Computed values

compound & symmetry & case & method & remark & result & observed \\
\hline
WFe3Zr2 & R-3m & - & HSE & - & computed band gap 0.0 eV & - \\
Ir4Co3Ni3 & P4/mmm & 1 + 1 superlattice & PET-OMat-S (machine-learned potential) & - & volume 12 Å³ per atom & - \\
Ti6O & P-31m & - & r²SCAN & - & density of states within about 0.4 eV of the Fermi level 0.773 states/eV per atom & - \\
Ru3VNbGe2 & R3m & superlattice, 1/1 stacking & GGA-PBEsol & - & formation energy -0.4 eV per atom & - \\
BiMnNi6 & R-3m & superlattice, 2/2 stacking & GGA-PBEsol & - & computed band gap 0.0 eV & - \\
ordered Cd0.5Hg0.5S & P4/nmm & superlattice, 2/2 stacking & GGA-PBEsol & - & density of states within about 0.4 eV of the Fermi level 0.343 states/eV per atom & - \\
GaAl4Mn2Ge & P-6m2 & superlattice, 1/1 stacking & GGA-PBEsol & - & net magnetic moment 0.1 μB per atom & - \\
TaSi2 & Pnma & - & GGA-PBEsol & - & formation energy -0.5 eV per atom & TaSi2 (hexagonal, P6222): formation enthalpy = -0.4118 eV/atom \\
CdAgRbSe2 & I-4m2 & - & r²SCAN & doubtful & hole mass (harmonic mean over directions) 1.389 m_e & - \\
Y10BC & P2_1/m & superlattice, 2/2 stacking & MACE-MPA-0 (machine-learned potential) & - & shear modulus (Hill average) 21.91 GPa; Young's modulus (Hill average) 56.39 GPa; Poisson's ratio (Hill average) 0.287; longitudinal speed of sound in a polycrystal 4.053 km/s; transverse speed of sound in a polycrystal 2.216 km/s; elastic Debye temperature 241.5 K & - \\
Pd2Cu2Ni3Mo & Pmm2 & superlattice, 1/1 stacking & PET-OMat-S (machine-learned potential) & - & elastic Debye temperature 336.0 K & - \\
matlockite-type BaFI & P4/nmm & - & GGA-PBEsol & - & volume 28 Å³ per atom & volume = 28.74 Å³/atom (diffraction) \\